Calculated properties

Compound & Space group & System & observed & Method & Remark & Result \\
\hline
cubic HfO₂ & - & - & HfO2 (monoclinic, P21/c): smallest direct gap = 5.61 eV (powder, 300 K, diffuse reflectance) & GW (G0W0 from LDA) & - & computed smallest direct gap 5.639 eV \\
γ-CuI & F4̄3m & - & volume = 27.74 Å³/atom (diffraction) & PET-OMat-S (machine-learned potential) & - & volume 28 Å³ per atom \\
IrCuAl4 & P4/mmm & - & - & SevenNet-l3i5 (machine-learned potential) & - & volume 17 Å³ per atom \\
wurtzite AlSb & - & (112̄0) in-plane biaxial strain of +1%, no out-of-plane cell relaxation & unstrained AlSb (zincblende, F-43m): hole mass = 0.4 m_e (300 K) & GGA-PBE & - & hole mass (harmonic mean over directions) 0.183 m_e; energy relative to the unstrained cell 2.164 meV/atom; mean in-plane stress, positive in tension 1.160 GPa \\
O₆SnSr₂Ti & Fm3̄m & under uniaxial strain of -1.2% in the [110] direction & - & PET-OMAD-S+D3(BJ) (machine-learned potential) & - & energy relative to the unstrained cell 1.389 meV/atom; uniaxial stress, positive in tension -3.037 GPa \\
SnGe3 & R3m & - & - & GGA-PBE & - & density of states within about 0.2 eV of the Fermi level 0.076 states/eV per atom \\
S & P3221 & - & - & GGA-PBE & doubtful & lattice constant a 5.171 Å \\
O₈SiSn₂W & R3m & at 0.5 GPa & - & WC & - & volume 27 Å³ per atom \\
cubic Br₃CsPb & Pm3̄m & under uniaxial strain of +1% in the [110] direction & - & GGA-PBEsol & - & energy relative to the unstrained cell 0.159 meV/atom; uniaxial stress, positive in tension 0.137 GPa \\
Be₄GaRe & F4̄3m & under uniaxial strain of +1% in the [111] direction & - & SevenNet-l3i5 (machine-learned potential) & - & volume 10 Å³ per atom \\
Fe₂Ni₃ & R3̄m & - & - & GGA-PBEsol & doubtful & density of states within about 0.2 eV of the Fermi level 1.207 states/eV per atom; spin polarisation near the Fermi level -48.15 % \\
RuCuTi2 & P4/mmm & - & - & GGA-PBEsol & - & volume 14 Å³ per atom \\
CoFe₃Te₄ & P4̄m2 & -3% biaxial strain parallel to (001) & - & rev-vdW-DF2 & - & strain normal to the (001) plane 3.250 % \\
Nb2CSi & R-3m & - & - & PET-OMAD-S (machine-learned potential) & - & volume 14 Å³ per atom \\
Hf₂N₆NbZr₃ & P3m1 & shear strain of +2.4% between the [11̄00] and [0001] directions & - & GGA-PBEsol & - & mean distance to the nearest neighbour 2.221 Å; shortest distance from Hf to its first shell of neighbours 2.204 Å; longest distance from Hf to its first shell of neighbours 2.323 Å \\
Bi₂Te & P3̄m1 & (0001) in-plane biaxial strain of +1.5%, no out-of-plane cell relaxation & - & GGA-PBE & - & mean distance to the nearest neighbour 3.154 Å; shortest distance from Bi to its first shell of neighbours 3.107 Å; longest distance from Bi to its first shell of neighbours 3.530 Å \\
Co₃NiSi₈ & Pm3̄m & +2.4% uniaxial deformation along [001], cell otherwise fixed & - & GGA-PBEsol & - & density of states within about 0.4 eV of the Fermi level 0.316 states/eV per atom \\
Al₂HfO₆Pb & P4/mmm & at 6 GPa & - & RPBE & - & mean electron mass 0.52 electron masses \\
BiClO & - & 2D slab & - & GGA-PBE & - & electron affinity 5.2 eV \\
O₄RuW & Pmmm & - & - & WC & - & computed band gap 0.0 eV \\
AsBaCa₂P & P4mm & - & - & GGA-PBE & - & shear modulus (Hill average) 9.28 GPa; Young's modulus (Hill average) 25.07 GPa; elastic constant C11 53.82 GPa; elastic constant C12 9.93 GPa; elastic constant C13 21.09 GPa \\
CdMg4S5 & R3m & - & - & MACE-MPA-0 (machine-learned potential) & - & bulk modulus 54 GPa \\
AlGaIn₂O₆ & R3 & shear strain of +1.5% between the [112̄0] and [11̄00] directions & - & PBE0@PBE & - & computed band gap 4.5 eV \\
Ag₂CoCu & P2/m & -0.8% biaxial strain parallel to (010) & - & GGA-PBEsol & doubtful & mean in-plane stress, positive in tension -2.047 GPa \\